Calculated properties

Calculations on a freestanding sheet of ZrSeTe [P3m1] (1 monolayer) with LDA (remark: doubtful) yield a work function of 5.24 eV.
With r²SCAN+SOC, we obtain for epsilon-TaN(10$\bar{1}$0) [P$\bar{6}$2m] (7.4-Å-thick slab) a work function of 4.47 eV. As measured, TaN (phase not stated) has a work function of 4.3 eV (film, approximate, gate metal).
Calculations on hcp Cu(0001) (16.6-Å-thick slab) with LDA yield a work function of 5.21 eV. In experiments on Cu (Fm-3m), the work function is 4.59 eV.
With GGA-PBE, we obtain for a neutral Te-on-Se antisite in a sheet of HfSeTe (48-atom cell) a work function of 4.73 eV.
Calculations on PtCu$_5$(100) [C2/m] (12.9-Å-thick slab) with r²SCAN yield a work function of 4.92 eV.
With GGA-PBEsol, we obtain for the (001) surface of BaHgPb [C2/m] (6.1 Å film) a work function of 2.70 eV.
Calculations on Nb$_2$V$_2$CN$_3$(100) [Imm2] (5.7-Å-thick slab) with r²SCAN yield a work function of 4.09 eV.
With GGA-PBE, we obtain for ZrNbN$_2$(11$\bar{2}$0) [P$\bar{6}$m2] (9.2-Å-thick slab) a work function of 3.79 eV.
With r²SCAN+SOC, we obtain for the (110) surface of Mo [Im-3m] (8.9 Å film) a work function of 4.65 eV. As measured, it has a work function of 4.95 eV ((110) face).
Calculations on NiAs-type NiS(11$\bar{2}$0) (3.4-Å-thick slab) with r²SCAN yield a work function of 5.05 eV.
With rev-vdW-DF2, we obtain for a freestanding sheet of Cr$_2$Se$_2$Te [R3m] (3-layer) (remark: doubtful) a work function of 5.44 eV.
Calculations on PtGa(001) [P2$_1$3] (5.0-Å-thick slab) with vdW-DF yield a work function of 4.74 eV.
Calculations on orthorhombic NiGe(100) (8.0-Å-thick slab) with GGA-PBEsol yield a work function of 4.70 eV.
With GGA-PBE, we obtain for CaSb$_2$(010) [P2$_1$/m] (8.6-Å-thick slab) a work function of 3.78 eV.
With GGA-PBEsol, we obtain for the (11-20) surface of InAlNSb [P3m1] (5.8 Å film) a work function of 4.77 eV.
With GGA-PBEsol, we obtain for Pd(001) [Fm$\bar{3}$m] (3.9-Å-thick slab) a work function of 5.24 eV. When Pd (Fm-3m) is measured, the work function is 5 eV (polycrystal, outgassed and annealed at high temperature in high vacuum).
Calculations on MgAg$_2$(001) [Cmcm] (11.9-Å-thick slab) with GGA-PBEsol (remark: doubtful: the k-mesh, or the interpolation on it, may be too coarse) yield a work function of 4.31 eV.
With GGA-PBEsol, we obtain for the (0001) surface of Ti [P6/mmm] (6.5 Å film) a work function of 3.39 eV. When Ti (hcp, P63/mmc) is measured, the work function is 4.45 eV ((0001) face).
With HSE06, we obtain for RuGe(110) [Pm$\bar{3}$m] (8.5-Å-thick slab) (remark: doubtful: the k-mesh, or the interpolation on it, may be too coarse) a work function of 4.98 eV.
With GGA-PBE, we obtain for the (110) surface of BeFeNiSi [F-43m] (7.6 Å film) (remark: doubtful) a work function of 4.92 eV.
Calculations on a film with its surfaces parallel to the (0001) planes of Ag (≈7 Å thick, Ag → Co substitution at the outermost Ag sites) with GGA-PBE yield a work function of 4.80 eV.
With LDA, we obtain for Al$_3$Co(111) [Pm$\bar{3}$m] (4.3-Å-thick slab) a work function of 4.66 eV.
With GGA-PBEsol, we obtain for YTiGe(100) [P4/nmm] (4.0-Å-thick slab) a work function of 3.23 eV.
With r²SCAN, we obtain for Au$_2$Ag(0001) [P$\bar{3}$m1] (14.1-Å-thick slab) (remark: doubtful) a work function of 4.93 eV.
Calculations on a freestanding sheet of Sn$_3$S$_2$Se$_3$Te [Cm] (2-layer) with PBE+D3(BJ) (remark: doubtful) yield a work function of 5.29 eV.
Calculations on YNi$_2$Ge$_2$(100) [I4/mmm] (8.1-Å-thick slab) with GGA-PBE yield a work function of 4.22 eV.
Calculations on the (11-20) surface of SrAlSi [P-6m2] (8.5 Å film) with r²SCAN+D4 yield a work function of 3.75 eV.
Calculations on a sheet of C [Fmmm] (1 layer) with LDA yield a work function of 4.59 eV. When C (graphene, P63/mmc) is measured, the work function is 4.5 eV (monolayer, UPS).
Calculations on TiNbO$_4$(100) [I$\bar{4}$m2] (5.9-Å-thick slab) with revPBE yield a work function of 3.20 eV.
With GGA-PBEsol, we obtain for the (11-20) surface of RuCo [R-3m] (3.9 Å film) (remark: not the ground state) a work function of 4.48 eV.
With r²SCAN, we obtain for LaGaSb$_2$(110) [C222$_1$] (4.3-Å-thick slab) a work function of 4.65 eV.
Calculations on CoNiSi$_2$(001) [P2$_1$] (4.5-Å-thick slab) with GGA-PBE yield a work function of 4.73 eV.